Computed values

HSE run on MgP2 (Cmce, no. 64) (remark: doubtful: it includes the strain energy of another functional's geometry) finished: E_form = -0.45 eV/atom
PET-OMat-S (machine-learned potential) run on Co2Ir3NiAl6 (Pm, no. 6) finished: Voigt–Reuss–Hill shear modulus = 82.77 GPa, VRH-averaged elastic modulus E = 217.3 GPa, ν (Hill average) = 0.313, speed of sound (longitudinal, polycrystalline) = 5.549 km/s, transverse elastic wave velocity in the polycrystal = 2.895 km/s, Debye characteristic temperature from elastic data = 412.0 K
r²SCAN run on NiO (nickel oxide) (R-3m, no. 166), +0.75% uniaxial strain parallel to [1-100] (remark: doubtful) finished: electron effective mass = 1.06 m₀
r2SCANh run on CF2OS (P21/c, no. 14) finished: computed direct band gap = 4.708 eV
MACE-MPA-0 (machine-learned potential) run on Ba6Ni5O15 (R32), at 9 GPa finished: volume per atom = 13.3 A^3/atom
PET-MAD-S 1.6 (machine-learned potential) run on BeSiN2 (beryllium silicon nitride) (Pmn21, no. 31) finished: volume per atom = 8.5 A^3/atom; vs lab value: BeSiN2 (Pna21): volume 8.36 Å³/atom (diffraction)
r²SCAN run on RbIF (I4/mmm, no. 139) finished: hole effective mass m_h* harmonically averaged over directions = 1.194 m₀
DFT-LDA run on Ag4PbBi (F-43m) finished: DOS within ~0.2 eV of E_F = 0.382 states/eV per atom
PET-OMat-S (machine-learned potential) run on MnPt7 (R-3m, no. 166) finished: volume per atom = 15.4 A^3/atom
rev-vdW-DF2 run on PtCu5Al4 (P3m1, no. 156) (remark: doubtful) finished: DOS within ~0.2 eV of E_F = 0.379 states/eV per atom
rev-vdW-DF2 run on PbHgTe2 (Amm2, no. 38) finished: E_form = -0.10 eV/atom
HSE12s run on TiVCSi (P-3m1) finished: computed VBM–CBM gap = 0.00 eV
GGA-PBEsol run on Mn4CuC2As (P-6m2), on the lattice of Mn4AuC2As finished: C13 = 99.12 GPa, C33 = 207.2 GPa, C44 = 60.18 GPa, maximum local spin moment = 2.134 μB, ν (Hill average) = 0.293, speed of sound (longitudinal, polycrystalline) = 5.730 km/s
HSE run on ZrNi4Sb (F-43m, no. 216) finished: net spin moment = 0.20 μ_B/atom
PET-MAD-S 1.6 (machine-learned potential) run on Ba2BiTaO6 (C2/m), -0.75% uniaxial strain along [001] finished: volume per atom = 15.7 A^3/atom
HSE run on Cu2HgSiSeS2Te (Cm, no. 8) finished: electron effective mass = 0.17 m₀
r2SCAN-L run on SeTe (C2/m) finished: DOS within ~0.2 eV of E_F = 0.332 states/eV per atom
rev-vdW-DF2 run on CdGe2Br6 (C2/m), on the lattice of PbGe2Br6 finished: hole effective mass m_h* harmonically averaged over directions = 1.203 m₀, median energy of optical excitations = 4.864 eV
PET-MAD-S 1.6 (machine-learned potential) run on NiAs-type niobium monosulfide, starting from the NiAs-type structure finished: Voigt–Reuss–Hill shear modulus = 89.96 GPa, VRH-averaged elastic modulus E = 228.4 GPa, C11 = 232.2 GPa, C12 = 116.1 GPa, C13 = 129.1 GPa, C33 = 282.9 GPa
HISS run on BaSr3Pt4Te4 (C2/m) finished: volume per atom = 26.9 A^3/atom
r²SCAN run on Lu2AlNbO7 (Cm, no. 8) finished: a = 6.666 Å, cell parameter along the b axis = 9.170 Å, c lattice constant = 5.196 Å, ρ = 6.193 g/cm³, mean nearest-neighbor separation = 1.878 Å, conventional unit-cell parameter β = 100.8 deg
AM05 run on SrCaFePbO6 (F-43m, no. 216) (remark: doubtful: it includes the strain energy of another functional's geometry) finished: E_form = -1.83 eV/atom
SevenNet-l3i5 (machine-learned potential) run on Cu2O (cuprous oxide) (Imma, no. 74) finished: E_form = -0.29 eV/atom; vs lab value: Cu2O (cuprite, Pn-3m): formation enthalpy -168.6 kJ/mol, or -0.5825 eV/atom (298 K)
r2SCAN-L run on Sr2Cr2O5 (Pmmm, no. 47), treated as non-magnetic finished: computed VBM–CBM gap = 0.00 eV